DFT results

ZrSSe (P21/m) was studied in LDA, where its computed band-gap energy equals 0.2 eV. In experiments on ZrSSe (P-3m1), the band gap is 1.46 eV (single crystal, n-type, approximate).
Within r2SCAN, the hafnium zirconium tantalum selenide Hf2ZrTaSe8 (P2/m) (-0.5% uniaxial strain along [010]) is found to have a computed band-gap energy of 0.0 eV.
Within PBEsol+D3(BJ), zinc-blende CuCl (F-43m) (started as R3m) is found to have a computed band-gap energy of 1.1 eV. Experiment gives it a band gap of 3.3 eV.
ordered Cs0.5K0.5Cl (R-3m) (at 4 GPa) was studied in GW (G0W0 from PBEsol), where its computed band-gap energy equals 8.0 eV.
CdZnSe2 (P3m1) was studied in HSE06@PBE, where its computed band-gap energy equals 1.6 eV. Measurements on CdZnSe2 (alloy, F-43m) find a band gap of 2.1 eV (experimental value quoted from Adachi's 2009 compilation).
gamma-TaNO (+2% biaxial strain in the (001) plane) was studied in PBE, where its computed band-gap energy equals 2.3 eV. In experiments on unstrained TaNO (C2/m), the band gap is 2.03 eV (powder, optical).
ordered Sn0.25Ge0.75O2 (Cmmm) (+2.4% uniaxial strain along [010]) was studied in PBEsol, where its computed band-gap energy equals 1.0 eV.
Within PBE, IrCo (R-3m) (-2.4% uniaxial strain along [0001]) is found to have a computed band-gap energy of 0.0 eV.